Hf₂₄ZrSi₇O₆₄ in P4̄2m, no. 111; r²SCAN; net spin moment: 0.00 μ_B/atom
Ba2SrLaRu2Nb2O12 in P42/nnm; r²SCAN; mass per unit volume: 6.89 g/cm^3; signed distance to the hull of all other phases (positive above): 57 meV/atom; cohesive energy (E_coh): 6.21 eV per atom; electronic density of states at the Fermi level N(E_F): 0.28 per eV per atom
Nb₄Al₄Si₇C₁₄ in P3m1, no. 156; r²SCAN; shear elastic modulus: 178 GPa; modulus of elasticity in tension: 424 GPa
ZrTaC₂ in R3̄m, no. 166; GGA-PBEsol; shear elastic modulus: 208 GPa; modulus of elasticity in tension: 504 GPa
Co₂NiSn₃ in Cmmm, no. 65, (001) slab; r²SCAN; r2SCAN molecular adsorption energy of H₂S: -0.44 eV
TiSn₄O₁₀ in P1̄, no. 2; HSE; theoretical minimum direct band gap: 3.78 eV; theoretical fundamental gap including spin–orbit effects: 3.79 eV; mass per unit volume: 6.47 g/cm^3; signed distance to the hull of all other phases (positive above): 25 meV/atom
Ni₃Cu₆Ag₂Au₂Al₆ in I4/mmm, no. 139, (001) slab; r²SCAN; O adsorption energy (r2SCAN): 1.54 eV
PdPt3Bi4 in P-3m1, (11-20) surface; GGA-PBEsol; γ_surf: 0.81 J m-2
full-Heusler Ru₂TiSi; HSE06 with spin-orbit coupling; HSE06 band gap including spin-orbit coupling: 0.69 eV; HSE06 valence-band split-off energy: 0.078 eV; VBM spin splitting (HSE06): 0.000 meV; linear spin-splitting coefficient at the valence band maximum (HSE06): 0.00 eV Å; relative weight of the Rashba component in the HSE06 valence-band-edge spin texture: 0.00 %; HSE06 spin splitting at the conduction band minimum: 0.000 meV [measured: band gap 0.24 eV (polycrystal)]
Zr3Pt in P42/nbc, no spin; r²SCAN; volume: 21.1 A^3/atom
ordered ZrGe₀.₁₂₅Si₀.₈₇₅ in Pm, no. 6; r²SCAN; ΔH_f: -0.96 eV per atom
GaSi₂O₄(AsO₄) in P3₂, no. 145; r²SCAN+rVV10; net spin moment: 0.00 μ_B/atom
Li₃Zr₁₆Zn₂₉ in R32, no. 155; r²SCAN; shear elastic modulus: 67 GPa; modulus of elasticity in tension: 166 GPa
ErOF in P2₁/c, no. 14, (111̄) slab; r²SCAN; γ_surf: 0.94 J m-2
ThMnRh2 in Fm-3m; r²SCAN; volume: 18.6 A^3/atom
Pr₅Pt₂Bi in I4/mcm, no. 140; GGA-PBEsol (remark: 4f levels left out); theoretical band-gap energy: 0.00 eV
ordered ScGa₀.₅Al₀.₅Te₃ in Pmn2₁, no. 31, H in an interstitial position (Hᵢ); r²SCAN, against HSE06's band edges; formation energy of interstitial H⁺ with the Fermi level at the valence band maximum: 1.28 eV
Ti8Ru13Ge7 in P-1; r²SCAN; B_0: 236 GPa
Cu₂₄Al₇Sb in Imm2, no. 44, (010) slab; r²SCAN; γ_surf: 1.39 J m-2
Ga3TeS2 in Cmcm; HSE; theoretical minimum direct band gap: 2.73 eV; theoretical fundamental gap including spin–orbit effects: 2.64 eV; mass per unit volume: 3.98 g/cm^3; signed distance to the hull of all other phases (positive above): 16 meV/atom
BiSe₂ in P3̄m1, no. 164; GGA-PBEsol; net spin moment: 0.00 μ_B/atom
Gd2Lu2ScH5O5 in I-4m2; HSE; volume: 11.7 A^3/atom
Sn₃O₂F₂ in Cmc2₁, no. 36, H in an interstitial position (Hᵢ); r²SCAN+rVV10, against HSE06's band edges; formation energy of interstitial H⁺ with the Fermi level at the valence band maximum: 0.96 eV
Ga₃Te₂S in Cmcm, no. 63, (001) slab; r²SCAN+rVV10; VBM depth below vacuum: 5.44 eV